Calculated properties

At the MACE-MPA-0 (machine-learned potential) level, trigonal TaSi₃C₄ (P3m1) shows a bulk modulus B0 of 193 GPa.

According to PET-OMat-S (machine-learned potential), cubic ordered Mg₀.₇₅Hg₀.₂₅ (Pm3̄m) has a bulk modulus B0 of 42 GPa.

According to DFT (r2SCAN), C15 Au₂Pb has a bulk modulus B0 of 96 GPa.

At the SevenNet-0 (machine-learned potential) level, hexagonal InAlS₃ (P6₃/mmc) shows a bulk modulus B0 of 76 GPa.

According to PET-OMat-S (machine-learned potential), tetragonal Lu₂CuGa₈ (P4/mmm) has a bulk modulus B0 of 71 GPa.

According to DFT-PBEsol, tetragonal ordered AlSb₀.₅As₀.₅ (P4̄m2) has a bulk modulus B0 of 59 GPa.

At the PET-OMat-S (machine-learned potential) level, trigonal In₂SbAlAs₄ (P3m1) shows a bulk modulus B0 of 44 GPa.

According to PET-OMat-S (machine-learned potential), orthorhombic CdMnZnSe₃ (Imm2) (remark: not the ground state) has a bulk modulus B0 of 49 GPa.

At the MACE-MPA-0 (machine-learned potential) level, hexagonal RhCo (P6̄m2) shows a bulk modulus B0 of 235 GPa.

At the MACE-MPA-0 (machine-learned potential) level, hexagonal FeCoSn₂ (P6/mmm) shows a bulk modulus B0 of 122 GPa.

According to PET-OMAD-S (machine-learned potential), trigonal GaYN₂ (P3m1) has a bulk modulus B0 of 127 GPa.

According to DFT-PBEsol, β-Si₃N₄ (started as P63/m) has a bulk modulus B0 of 243 GPa. Measurements on Si3N4 (P63/m) find a bulk modulus of 270 GPa (equation of state).

At the EAM (force field) level, orthorhombic Fe₃Pt₄Ni₅ (Amm2) shows a bulk modulus B0 of 190 GPa.

At the DFT (LDA) level, tetragonal TlAl₂P₃ (I4̄m2) shows a bulk modulus B0 of 79 GPa.

At the MACE-MPA-0 (machine-learned potential) level, CuInIr4O8 (F-43m) shows a bulk modulus B0 of 133 GPa.

At the Stillinger-Weber (force field) level, HgZn3Te4 (P3m1) shows a bulk modulus B0 of 49 GPa.

According to MACE-MPA-0 (machine-learned potential), SnOS (P213) has a bulk modulus B0 of 88 GPa.

According to GFN1-xTB (tight binding), trigonal Al₃P₂As (P3m1) has a bulk modulus B0 of 69 GPa.

At the DFT-PBE level, B1 LiH shows a bulk modulus B0 of 35 GPa. Measurements on it find a bulk modulus of 32.35 GPa (from measured elastic constants).

According to PET-MAD-S 1.6 (machine-learned potential), SrMgSe2 (R-3m) has a bulk modulus B0 of 55 GPa.

According to PET-OMAD-S (machine-learned potential), rock-salt GaN has a bulk modulus B0 of 247 GPa. Experimentally, it has a bulk modulus of 208 GPa (NaCl type, bulk material, high-pressure phase, high-pressure X-ray diffraction).

According to PW91, cubic CdS (F4̄3m) has a bulk modulus B0 of 55 GPa. In the lab, CdS (wurtzite, P63mc) shows a bulk modulus of 62 GPa (298 K).

According to AM05, monoclinic HfSi₂O₆ (C2) has a bulk modulus B0 of 22 GPa.

At the PET-OMAD-S+D3(BJ) (machine-learned potential) level, trigonal ordered In₀.₂₅Ga₀.₇₅Te₀.₂₅Se₀.₇₅ (P3m1) shows a bulk modulus B0 of 36 GPa.